PBEsol run on La2NiS4 (Fmmm) finished: total magnetic moment per atom = 0.00 μ_B/atom
PBEsol run on triclinic ordered Ga0.375Al0.625N (#1), ordering with P1 symmetry, 50% of pairs unlike finished: calculated bandgap energy = 3.25 eV
HSE06 run on orthorhombic C2N2Te3 (#62), external pressure of 2 GPa finished: calculated minimum direct band gap = 2.170 eV
optPBE-vdW run on tetragonal WPtNi2Ge2 (#99) (remark: doubtful: it includes the strain energy of another functional's geometry) finished: formation energy from the elements = -0.05 eV per atom
SOGGA run on monoclinic Mg2SnZnO4 (#10), external pressure of 16 GPa finished: median energy of optical transitions = 4.470 eV
rVV10 run on triclinic C12H10Br2ZnN2O4 (#2) finished: hole effective mass m_h* harmonically averaged over directions = 0.994 m₀, G_VRH = 6.31 GPa, E_Hill = 16.97 GPa, ν_H = 0.344
PBEsol+SOC run on monoclinic NiWO4, +4.5% axial strain in the [010] direction finished: total magnetic moment per atom = 0.33 μ_B/atom
LDA run on rhombohedral PbHg2MgTe4 (#160) finished: formation energy from the elements = -0.27 eV per atom
PBEsol+D3(BJ) run on hexagonal BTe3O3F15 (#176), (0001)-plane biaxial strain: -3% finished: average electron effective mass = 1.48 m₀
PBEsol run on hexagonal Y6PdIn2 (#189) finished: V/N = 26.9 Å^3/atom
HSE06+D3(BJ) run on triclinic C32H30O8S2 (#2), external pressure of 1 GPa (remark: doubtful: the cell isn't fully relaxed) finished: calculated minimum direct band gap = 1.257 eV, hole effective mass m_h* harmonically averaged over directions = 5.258 m₀
mBEEF run on monoclinic Y4ZnPdAu2Al8 (#8) finished: DOS within ~0.4 eV of E_F = 0.337 states/eV per atom
MACE-MPA-0 (machine-learned potential) run on cubic Ta2MoFe (#225) finished: G_VRH = 97.89 GPa, E_Hill = 261.7 GPa, elastic stiffness coefficient c11 = 447.2 GPa, elastic stiffness coefficient c12 = 176.6 GPa, elastic stiffness coefficient c44 = 78.64 GPa, ν_H = 0.337
r²SCAN run on rhombohedral Pb4SSe2Te (#166), ordering with R3m symmetry, 40% of pairs unlike finished: total energy with respect to the R3m configuration with 20% unlike-atom pairs = 0.121 meV/atom
r²SCAN+D3(BJ) run on hexagonal WS2 (#187), (0001)-plane biaxial strain: -0.75% finished: V/N = 18.3 Å^3/atom; vs experimental value: unstrained WS2 (R3m): volume 17.74 Å³/atom (diffraction)
MS2 run on hexagonal LaGa2 (#191), -1% axial strain in the [1-100] direction finished: calculated bandgap energy = 0.00 eV; vs experimental value: unstrained LaGa2 (P6/mmm): band gap 0 eV (a metal, no gap)
PBEsol run on Co6Al (R-3), at 6 GPa finished: V/N = 10.6 Å^3/atom
PET-MAD-S 1.6 (machine-learned potential) run on orthorhombic Ba3CaTe2Se2 (#65) finished: V/N = 37.5 Å^3/atom
r²SCAN run on Ti3Nb2Ru3 (Cmmm) finished: density = 8.508 g/cc, mean nearest-neighbour distance = 2.688 Å, lattice parameter along the a axis = 6.275 Å, lattice parameter b = 8.746 Å, c-axis lattice parameter = 4.499 Å, average distance from the Ti site to the atoms in its nearest-neighbour shell = 2.859 Å
HSE06 run on monoclinic In2Ga3P4Sb (#8), -1.2% axial strain in the [010] direction finished: calculated bandgap energy = 1.41 eV
r²SCAN run on tetragonal NpPSe (#129) finished: total magnetic moment per atom = 1.23 μ_B/atom
r²SCAN run on trigonal Al8N3As4Sb (#156), at the lattice parameters of Ga8N3As4Sb (remark: doubtful: the result may have an error that comes from the set-up or the analysis) finished: average distance from the Al site to the atoms in its nearest-neighbour shell = 2.278 Å
r²SCAN run on V9MoW (Cm), at 3 GPa finished: lattice parameter along the a axis = 12.43 Å, lattice parameter b = 4.270 Å, c-axis lattice parameter = 6.494 Å, density = 8.227 g/cc, mean nearest-neighbour distance = 2.543 Å, smallest first-neighbour distance of tungsten = 2.534 Å
r²SCAN+D3(BJ) run on C12H8AgN5O3 (C2), at 4 GPa finished: average electron effective mass = 1.78 m₀
PET-OMat-S (machine-learned potential) run on cubic SrP6 (#221) finished: elastic stiffness coefficient c11 = 20.86 GPa, elastic stiffness coefficient c12 = 25.90 GPa, elastic stiffness coefficient c44 = -25.38 GPa
PBEsol+DMFT run on tetragonal Ni2P (#140), at the lattice parameters of Ni2B finished: largest screened d-shell local moment in the paramagnetic phase = 0.000 μB, largest unscreened (instantaneous) d-shell local moment = 0.922 μB, quasiparticle mass enhancement = 1.123
GLLB-SC run on monoclinic BaSiS3 (#12) finished: calculated bandgap energy = 5.11 eV
PBEsol run on tetragonal ordered Ba0.25Ca0.75S (#123) (remark: without LO-TO splitting) finished: maximum zone-center phonon frequency (no LO-TO splitting) = 289 cm⁻¹
r²SCAN run on monoclinic InGaAl4P2As4 (#12) finished: DOS within ~0.4 eV of E_F = 0.354 states/eV per atom
r²SCAN run on monoclinic CsAlTe2 (#15) finished: hole effective mass m_h* harmonically averaged over directions = 0.976 m₀, G_VRH = 5.76 GPa, E_Hill = 14.80 GPa, ν_H = 0.285, polycrystalline P-wave velocity = 2.164 km/s
PET-OMat-S (machine-learned potential) run on tetragonal Fe5B2Si (#140), external pressure of 12 GPa finished: V/N = 9.2 Å^3/atom
rev-vdW-DF2 run on rhombohedral Cu2SnGeS6 (#146) finished: V/N = 19.9 Å^3/atom